Calculated properties

We ran DFT-PBE on MgSrSeTe [R3m, #160] and found that its V/N is 28.9 Å3/atom.

When Zn2SSe [P3m1, #156] is calculated with DFT-PBEsol, the a is 3.881 Å, the c is 6.379 Å, the mass per unit volume is 4.825 g cm⁻³, the average nearest-neighbour interatomic distance is 2.352 Å, the shortest center-to-vertex distance in the Zn coordination polyhedron is 2.321 Å and the longest center-to-vertex distance in the Zn coordination polyhedron is 2.446 Å.

When PtSnSe4 [C2/m, #12] is calculated with r²SCAN+rVV10, the calculated bandgap energy is 0.00 eV.

We ran DFT-PBEsol on ZnHgS2 [P6_3mc, #186] and found that its V/N is 22.1 Å3/atom.

When Mo2W2SeS7 [Cm, #8] (+3% (100) biaxial strain) is calculated with PBE+D3(BJ), the elastic strain energy is 25.68 meV per atom and the mean in-plane stress σ_∥ (positive = tensile) is 7.617 GPa.

We ran PBE+D3(BJ) on Sn4SSe7 [P3m1] and found that its mass per unit volume is 6.148 g cm⁻³, its average nearest-neighbour interatomic distance is 2.786 Å, its a is 3.802 Å, its c is 22.86 Å and its average Sn-site bond length (6 nearest neighbors) is 2.795 Å.

When NiFe5 [P-3m1, #164] is calculated with DFT-PBE, the magnetic moment is 2.24 μ_B/atom.

When a free-standing 2D crystal of ZrHfS4 (in the HfTiS4 lattice) is calculated with DFT-PBE (remark: doubtful), the electron effective mass m* is 0.36 m_0.

We ran DFT-r2SCAN on MoTaN [P4/nmm, #129] and found that its density of states within about 0.2 eV of the Fermi energy is 0.255 states/eV per atom.

When FePt2Ni [Cmmm] (+1% biaxial strain in the (001) plane) is calculated with DFT-PBE, the calculated bandgap energy is 0.00 eV.

When α-Ti is calculated with DFT-PBE, the V/N is 17.4 Å3/atom. Experiment gives it a volume of 17.66 Å³/atom (diffraction).

When HfGeSi2O8 [P3m1, #156] (under an applied pressure of 4.5 GPa) is calculated with DFT-r2SCAN, the electron effective mass m* is 0.62 m_0.

We ran DFT-PBEsol on Ir3Mo [Pm-3m, #221] and found that its calculated bandgap energy is 0.00 eV.

We ran DFT-PBE on BaPbZr2O6 [Amm2] (+3% biaxial strain in the (001) plane) and found that its calculated bandgap energy is 3.13 eV.

We ran optB88-vdW on HfSe2 [P6_3/mmc, #194] and found that its bulk modulus K is 37 GPa.

We ran DFT-PBEsol on AlZnTi6C2 [P4/mmm, #123] and found that its V/N is 14.1 Å3/atom.

We ran DFT-PBEsol on GeSi3 [Cm] and found that its a is 20.18 Å, its b-axis length is 3.891 Å, its c is 6.728 Å, its mass per unit volume is 3.136 g cm⁻³, its average nearest-neighbour interatomic distance is 2.366 Å and its cell angle beta (conventional cell) is 109.4 °.

We ran DFT-PBE on Pd and found that its V/N is 15.3 Å3/atom. Experimentally, it has a volume of 14.75 Å³/atom (diffraction).

We ran DFT-PBE on AuCoSi4 [R-3m, #166] (+1.6% biaxial strain parallel to (10-10), zero out-of-plane strain) and found that its density of states within about 0.2 eV of the Fermi energy is 0.372 states/eV per atom and its mean in-plane stress σ_∥ (positive = tensile) is 4.161 GPa.

When Mn4Ni3CdO12 [Im-3, #204] is calculated with DFT-r2SCAN, the max. atomic spin moment m_s is 2.790 Bohr magnetons.

When Nb2CN [P3m1, #156] (+3.6% [1-100] uniaxial strain) is calculated with PW91, the density of states within about 0.2 eV of the Fermi energy is 0.638 states/eV per atom and the average electron speed at the Fermi level is 3.914 10⁵ m/s.

When GeSiO4 [P2_1, #4] (-1.5% (001) biaxial strain) is calculated with DFT-PBE (remark: doubtful), the harmonic average of the effective mass of holes over crystal directions is 2.829 m_0.

We ran DFT-PBEsol on CoRuNi2 [C2/m] and found that its formation energy per atom is 0.13 eV/atom.

When La2TiRuO6 [P4/mmm] is calculated with SevenNet-l3i5 (machine-learned potential), the V/N is 12.5 Å3/atom.